Computed values

(001) GeSiO4 surface [#4], 21.1 Å film by PBE+D3 → electron affinity 5.07 eV
(010) MgSnO2 surface [#11], 5.3 Å film by HSE06+D3(BJ) → computed band gap 2.28 eV
beta-InSe by PBE+D3 → computed band gap 0.32 eV; vs experiment: band gap 1.34 eV (as the energy of the lowest free exciton, at 17 K, by optical absorption, on a single crystal)
VS2 [#164], 2D form, 3 layers by PBE+D3(BJ) → work function 5.50 eV
Ga4AlP5 [#8], neutral P_i defect, 30-atom cell, from the pure elements by PBEsol (remark: doubtful: it includes the strain energy of another functional's geometry) → defect formation energy 2.97 eV
SnSi5C6 [#146], Sb_Sn defect, 1 in 4 by PET-OMat-S+D3(BJ) (machine-learned potential) → substitution energy 0.68 eV
α-GeSe, 2D form, 4 layers by LDA → electron affinity 3.91 eV; vs experiment: GeSe (Pnma): electron affinity 4.27 eV (ionisation energy less the band gap)
SnGeSe4 [#10], 2D form, 1 layer by SevenNet-l3i5 (machine-learned potential) (remark: doubtful: it includes the strain energy of another functional's geometry) → energy of formation -0.23 eV/atom